Simulation summary

Task: estimate the r²SCAN result for SrAl₂S₄ [Cccm].
Answer: volume 23.7 Å³/atom

Q: What does PBE give for LaAuGe [P6₃mc]?
A: The volume is 24.1 Å³/atom.
Measurements on it find a volume of 23.45 Å³/atom (diffraction).

Q: What does r2SCAN+rVV10 give for HfBO [P3̄m1]?
A: The volume is 11.8 Å³/atom.

Task: estimate the r²SCAN result for MnSc₂VO₆ [R3].
Answer: volume 11.0 Å³/atom

Q: What does r²SCAN give for B2 HoAu?
A: The volume is 22.5 Å³/atom.
Experiment gives HoAu (Pm-3m) a volume of 22.20 Å³/atom (diffraction).

Task: estimate the r²SCAN result for TlW2O5N [Ima2].
Answer: volume 15.5 Å³/atom

Task: estimate the r2SCAN+rVV10 result for KCo2O4 [P21/m].
Answer: volume 12.0 Å³/atom

Task: estimate the r²SCAN result for RaRu₂O₆ [P3̄1m].
Answer: volume 15.5 Å³/atom

Task: estimate the r²SCAN result for YHfCu2In [P42/mnm].
Answer: volume 19.1 Å³/atom

Q: What does PBE give for KMnBr2Cl2 [R-3]?
A: The volume is 33.2 Å³/atom.

Task: estimate the r²SCAN result for LiScSiO₄ [I4̄].
Answer: volume 12.0 Å³/atom
When LiScSiO4 (Pnma) is measured, the volume is 10.70 Å³/atom (diffraction).

Q: What does PBE give for TiS₂ [P2₁/c]?
A: The volume is 18.1 Å³/atom.
When TiS2 (C2/m) is measured, the volume is 39.12 Å³/atom (diffraction).

Q: What does r²SCAN give for HfAl [Pm-3m]?
A: The volume is 18.6 Å³/atom.

Q: What does PBE give for Ti2Ta [P-3m1]?
A: The volume is 17.5 Å³/atom.

Q: What does r²SCAN give for Li₃TlSnSe₄ [P2]?
A: The volume is 28.8 Å³/atom.

Q: What does r2SCAN+rVV10 give for CsNiCl3 [P63/mmc]?
A: The volume is 25.7 Å³/atom.
Experiment gives CsNiCl3 (P63/mmc) a volume of 25.93 Å³/atom (100 K, diffraction).